yttrium monophosphide (#225), on the lattice of ErP; GGA-PBEsol; mean NN distance 2.769 Å; mean distance between the yttrium site and the 6 closest atoms 2.769 Å
Si$_{5}$GeP$_{8}$ (#9); WC (remark: doubtful: it includes the strain energy of another functional's geometry); ΔE$_{f}$ 0.02 eV/atom
W$_{2}$MoVS$_{8}$ (#25), -0.75% biaxial strain in the (010) plane; PBE+D3(BJ); a-axis length 3.127 Å; b-axis lattice constant 11.94 Å; lattice parameter c 5.420 Å; ρ$_{calc}$ 6.327 g/cm^3; mean NN distance 2.373 Å; shortest W–X distance (X in the first shell) 2.378 Å
Au$_{3}$Ag$_{2}$ (#164); GGA-PBEsol; calculated band-gap energy 0.00 eV
BC$_{2}$N (#17), at 2 GPa; GGA-PBE; a-axis length 3.595 Å; b-axis lattice constant 3.644 Å; lattice parameter c 3.601 Å; ρ$_{calc}$ 3.438 g/cm^3; mean NN distance 1.553 Å; shortest C–X distance (X in the first shell) 1.539 Å
spinel cadmium chromium sulfide (#227), +2.25% biaxial strain in the (001) plane; GGA-PBE; largest local spin magnetic moment μ$_{spin}$ 2.730 Bohr magnetons; strain energy per atom 5.834 meV per atom; mean in-plane normal stress in the tension-positive convention 2.111 GPa [observed: unstrained CdCr2S4 (normal cubic spinel, Fd-3m): ordered moment 3 μB (single crystal, for Cr, 2 K, SQUID magnetometry)]
CdZnSn2O6 (R3); DFT-LDA; harmonic average of the effective mass of holes over crystal directions 2.722 m_0
CoAl$_{3}$ (#221); AM05; minimum optical phonon frequency ω$_{min}$ at the Γ point (imaginary modes negative) 157.8 cm^-1
TiTaNb2N4 (P3m1), -3% biaxial strain in the (0001) plane; r²SCAN; atomic volume 9.9 Å³/atom
VZn$_{3}$ (#221); GGA-PBEsol; elastic constant C$_{44}$ 98.82 GPa; ν$_{H}$ 0.265; speed of sound (longitudinal, polycrystalline) 5.527 km s⁻¹; polycrystalline transverse sound velocity 3.125 km s⁻¹; Debye temperature (elastic) 436.2 K
silicon dioxide (#33); Vashishta (force field); atomic volume 14.1 Å³/atom [observed: SiO2 (P3221): volume 12.55 Å³/atom (diffraction)]
GaAl$_{2}$PAs$_{2}$ (#156), -1.2% biaxial strain in the (0001) plane; PET-MAD-S 1.6 (machine-learned potential); strain energy per atom 3.347 meV per atom; mean in-plane normal stress in the tension-positive convention -2.048 GPa